Task: estimate the RPBE result for anti-K2NiF4-type Sr4Sb2O.
Answer: elastic-constant Debye temperature TD 254.6 K

Q: What does DFT (PBE) give for Na2SnWO6 in R-3, No. 148?
A: The formation energy is -1.93 eV/atom.

Q: What does PET-OMAD-S+D3(BJ) (machine-learned potential) give for lithium chloride in P6_3/mmc, No. 194?
A: The formation energy is -1.87 eV/atom.
When LiCl (cubic, Fm-3m) is measured, the formation enthalpy is -408.8 kJ/mol, or -2.118 eV/atom (298 K).

Task: estimate the PET-OMAD-S+D3(BJ) (machine-learned potential) result for Ga3InAlN5 in Cm, No. 8 (remark: without LO-TO splitting).
Answer: ω_max(Γ) 667 1/cm

Task: estimate the PET-OMat-S (machine-learned potential) result for Li2SnWO6 in R3, No. 146.
Answer: c44 101.1 GPa, Voigt-Reuss-Hill Poisson ratio ν_VRH 0.223, vL (polycrystal) 6.258 km/s, speed of sound (shear waves, polycrystal) 3.738 km/s and elastic-constant Debye temperature TD 556.2 K

Task: estimate the DFT (r2SCAN) result for L12 ZrIr3 in Pm-3m (+1% biaxial strain in the (001) plane).
Answer: volume per atom 15.7 Å3/atom
In experiments on unstrained ZrIr3 (Pm-3m), the volume is 15.33 Å³/atom (diffraction).

Task: estimate the DFT (PBE) result for Li2GaAlO4 in C2/m (+3% biaxial strain in the (010) plane, other dimensions held).
Answer: electron band mass 0.43 m₀

Task: estimate the PET-MAD-S 1.6+D3(BJ) (machine-learned potential) result for 2H-silicon carbide (under uniaxial strain of -3% in the [1-100] direction, other dimensions fixed).
Answer: elastic strain energy 13.75 meV atom⁻¹ and uniaxial stress σ (positive in tension) -14.69 GPa

Q: What does DFT (PBE) give for Bi4Nb2Te5Se in P3m1, No. 156 (cell parameters taken from Bi4Sb2Te5Se)?
A: The mean density of states in a window of roughly ±0.4 eV centred on EF is 0.903 states/eV per atom.

Q: What does DFT (PBE) give for LiNiAl2 in Fm-3m, No. 225 (at a pressure of 4 GPa) (remark: without LO-TO splitting)?
A: The ω_max(Γ) is 494 1/cm.

Q: What does rev-vdW-DF2 give for antimony trichloride in R-3, No. 148 (at a pressure of 1 GPa)?
A: The theoretical Eg^dir is 2.896 eV.

Q: What does WC give for alpha-cesium lead iodide?
A: The volume per atom is 49.5 Å3/atom.
Measurements on CsPbI3 (Pnma) find a volume of 44.51 Å³/atom (295 K, diffraction).

Q: What does Tersoff (force field) give for SiGe in P3m1, No. 156 (at a pressure of 1 GPa) (remark: without LO-TO splitting)?
A: The ω_max(Γ) is 515 1/cm.
Experiment gives Si0.5Ge0.5 (diamond-type random alloy, Fd-3m) a highest zone-centre phonon of 490 cm⁻¹ (film, 300 K, Raman scattering).

Q: What does DFT (PBEsol) give for CdHgSe2 in P4/mmm, No. 123 (initial structure: P4/mmm)?
A: The formation energy is -0.30 eV/atom.

Q: What does RPBE give for TiSiN2O in Cc, No. 9 ((001) in-plane biaxial strain of +1.2%)?
A: The theoretical bandgap is 2.50 eV.

Task: estimate the DFT (PBEsol) result for trigonal tellurium ((0001) in-plane biaxial strain of +1%).
Answer: volume per atom 32.2 Å3/atom
As measured, unstrained Te (P3121) has a volume of 34.00 Å³/atom (diffraction).